Calculated properties

* cubic CaPtSi [P213, No. 198], (001) slab, thickness t = 6.3 Å: HSEsol DOS near EF (about ±0.2 eV) 0.403 states/eV per atom
* Sr2Ni4GeSi [P-3m1]: HSE DOS near EF (about ±0.2 eV) 0.457 states/eV per atom
* Mn3FeB2C2 [Pm]: GGA-PBEsol volume 8 Å^3/atom
* AgCu2SbS4 [I-42m], neutral Cu interstitial, 32-atom cell, from the pure elements: SevenNet-0 (machine-learned potential) formation energy 0.4 eV
* monoclinic ordered Sn0.375Ge0.625 [Cm, No. 8], Va_Sn^{×} defect (site 3 of 3), 32-atom supercell: GGA-PBEsol DOS near EF (about ±0.4 eV) 0.218 states/eV per atom
* monoclinic Cu2CdGeSe4 [Pc, No. 7]: r2SCAN+rVV10 computed widest gap in the density of states around EF 0.447 eV, computed HOMO-LUMO gap 0.175 eV [expt.: Cu2CdGeSe4 (I-42m): band gap = 1.14 eV (powder, external quantum efficiency edge)]
* wadsleyite (Mg2SiO4), Pt_Si defect, site fraction 1/8: HSE a-axis lattice constant 5.705 Å, b-axis lattice constant 11.56 Å, unit-cell parameter c 8.333 Å, average distance from the dopant site to its 4 nearest neighbors 1.967 Å, relative change in mean atomic volume 2.151 %
* α-SrSiO3 [C2/c], Ba substituting for Sr (site 1 of 2), 1 in 6: r2SCAN+D3(BJ)-ATM computed widest gap in the density of states around EF 5.252 eV, computed HOMO-LUMO gap 5.252 eV